Calculated properties

- HfWMo2N4 in P2/m, at 8 GPa: DFT-PBE maximum first-shell N–neighbour separation r_max 2.226 Å, volumetric strain -2.327 %
- HgSWO6 in P-421m: rev-vdW-DF2 heat of formation -1.3 eV/atom
- MgZnO2 in P4/mmm, -0.75% biaxial strain in the (001) plane: HSE06@PBE calculated minimum direct energy gap 4.618 eV [experiment: MgZnO2 (alloy, P63mc): band gap = 4.5 eV (film)]
- TiVO4 in I-4m2, -1% biaxial strain in the (110) plane: DFT-PBE volume 11 Å^3/atom
- Ga5Al3Te8 in P3m1: DFT (LDA) calculated electronic band gap 0.3 eV
- monoclinic ordered LiTa0.5Nb0.5O3 in C2/m: DFT-PBE calculated electronic band gap 3.8 eV
- tetragonal Ga2CoFe in P4/mmm, -3.6% [110] uniaxial strain: DFT (LDA) magnetic moment 0.1 μB per atom
- GeBiSbS4, sheet: HSE06@PBE ionization energy 6.3 eV